Computed values

Q: What does Boltzmann equation in r²SCAN give for Ga<sub>2</sub>PbO<sub>4</sub> (Ama2, no. 40)?
A: The share of the lattice thermal conductivity that is tunnelling between modes at 300 K by the Boltzmann equation in r2SCAN is 25.55 %, the ratio of the best direction's lattice thermal conductivity to the worst's at 300 K by the Boltzmann equation in r2SCAN is 1.14, the lattice thermal conductivity in its worst direction at 300 K by the Boltzmann equation in r2SCAN is 1.16 W/(m K), the mean width of the phonons, as a share of their frequency, at 300 K by the Boltzmann equation in r2SCAN is 4.85 % and the mean lattice thermal conductivity in r2SCAN at 300 K is 1.22 W/(m K).

Task: estimate the r2SCAN meta-GGA result for BaGeTeO<sub>6</sub> (P312, no. 149).
Answer: density 5.45 g/cm³, energy above competing phases -58 meV/atom and cohesive energy 4.75 eV/atom

Q: What does AMSET (on r²SCAN's bands) give for NbSr<sub>5</sub>N<sub>5</sub> (Pbcm, no. 57)?
A: The mobility of electrons in the photodiode is 55.9 cm²/(V s) and the mobility of holes in the photodiode is 1.6 cm²/(V s).

Task: estimate the r2SCAN meta-GGA result for MnCd<sub>3</sub>Te<sub>4</sub> (I-42m, no. 121).
Answer: largest atomic moment 4.40 μB, magnetisation 0.00 T and lead of parallel spins over the best other order -7 meV per magnetic atom

Task: estimate the HSE06 hybrid DFT result for KSrCO<sub>3</sub>F (P-6m2, no. 187).
Answer: computed least direct gap 5.91 eV
Experiment gives it an optical gap of 6.36 eV (single crystal, UV transmission cut-off wavelength).

Task: estimate the r2SCAN meta-GGA result for In<sub>3</sub>MgSc<sub>5</sub> (P6<sub>3</sub>/mcm, no. 193).
Answer: shear modulus 46 GPa and Young's modulus 113 GPa

Task: estimate the HSE06 hybrid DFT result for CsAgThS3 (Cmcm).
Answer: computed band gap 3.32 eV

Q: What does r2SCAN meta-GGA give for ScO (Pmmn, no. 59)?
A: The phonon-limited resistivity at 300 K along the best direction in r2SCAN, with any correction for spin-orbit coupling is 24.88 μΩ cm.

Q: What does r2SCAN meta-GGA give for PdIr<sub>4</sub>La<sub>8</sub> (I4/mcm, no. 140)?
A: The net magnetic moment is 0.00 μB per atom.

Q: What does r2SCAN meta-GGA give for NiSc (Pm-3m, no. 221)?
A: The net magnetic moment is 0.00 μB per atom.

Task: estimate the Boltzmann equation in PBEsol result for VMgO<sub>3</sub> (Cmcm, no. 63) (temperature: 300).
Answer: mean width of the phonons, as a share of their frequency, at 300 K by the Boltzmann equation in PBEsol 1.91 % and share of the lattice thermal conductivity that is tunnelling between modes at 300 K by the Boltzmann equation in PBEsol 3.16 %

Q: What does strained cells' stresses (r²SCAN) give for Ga<sub>2</sub>CaS<sub>4</sub> (Cccm, no. 66)?
A: The longitudinal modulus, as AMSET was given it is 78 GPa.

Task: estimate the r²SCAN+U result for NiMg<sub>3</sub>O<sub>4</sub> (Pm-3m, no. 221) (remark: without scattering by spins).
Answer: lattice thermal conductivity along a at 300 K by the Boltzmann equation in r2SCAN+U 38.07 W/(m K), lattice thermal conductivity along b at 300 K by the Boltzmann equation in r2SCAN+U 38.07 W/(m K), lattice thermal conductivity along c at 300 K by the Boltzmann equation in r2SCAN+U 38.07 W/(m K), lattice thermal conductivity in its best direction at 300 K by the Boltzmann equation in r2SCAN+U 38.07 W/(m K) and mean lattice thermal conductivity with one isotope of each element at 300 K by the Boltzmann equation in r2SCAN+U 40.17 W/(m K)

Q: What does Boltzmann equation in r²SCAN+U give for V<sub>2</sub>Ga<sub>4</sub>O<sub>9</sub> (P-3c1, no. 165) (remark: without scattering by spins)?
A: The ratio of the best direction's lattice thermal conductivity to the worst's at 300 K by the Boltzmann equation in r2SCAN+U is 1.64, the lattice thermal conductivity in its worst direction at 300 K by the Boltzmann equation in r2SCAN+U is 4.78 W/(m K), the mean lattice thermal conductivity at 300 K by the Boltzmann equation in r2SCAN+U is 5.80 W/(m K) and the mean lattice thermal conductivity in r2SCAN+U at 300 K in grains of 50 nm is 3.9 W/(m K).

Task: estimate the r2SCAN meta-GGA result for the (100) surface of SnLi<sub>2</sub>TeO<sub>6</sub> (Pnn2, no. 34).
Answer: surface energy 1.09 J/m²

Task: estimate the r2SCAN meta-GGA result for Al<sub>5</sub>Bi<sub>3</sub>O<sub>12</sub> (Ia-3d, no. 230).
Answer: formation energy -2.52 eV per atom